DFT results

With PET-MAD-S 1.6 (machine-learned potential), we obtain for InAl3SbAs3 (P3m1) a V/N of 25.8 Å³ per atom. With r²SCAN+rVV10, we obtain for PdTaNbTe6 (Cm) a V/N of 27.4 Å³ per atom. Calculations on HfTiV2Si4 (Pmmm) with MACE-MPA-0 (machine-learned potential) yield a V/N of 14.3 Å³ per atom. With r²SCAN, we obtain for FrLiHgS2 (I-4m2) a V/N of 26.8 Å³ per atom. With HISS+SOC, we obtain for Ru2CoNiAl4 (P4mm) a V/N of 12.2 Å³ per atom. Calculations on Ca2SnPbAsP (P4mm) with HISS yield a V/N of 27.2 Å³ per atom. With PET-OMat-S (machine-learned potential), we obtain for Y4CoRh5Sn4 (Pm) a V/N of 20.2 Å³ per atom. With MACE-MPA-0 (machine-learned potential), we obtain for U3O8 (Cmmm) (starting from the C222 structure) a V/N of 15.5 Å³ per atom. When U3O8 (C222) is measured, the volume is 15.08 Å³/atom (diffraction). Calculations on Ag6In2BiSb (P-6m2) with MACE-MPA-0 (machine-learned potential) yield a V/N of 23.7 Å³ per atom. With r²SCAN+rVV10, we obtain for Sc2CoRh3Sn2 (Fmmm) (+3% uniaxial strain along [100]) a V/N of 16.1 Å³ per atom. With HSE06, we obtain for CaTiSiGeO7 (P1) a V/N of 11.9 Å³ per atom. Calculations on SrSn3Ti4O12 (Amm2) (P = 8 GPa) with r²SCAN yield a V/N of 11.9 Å³ per atom.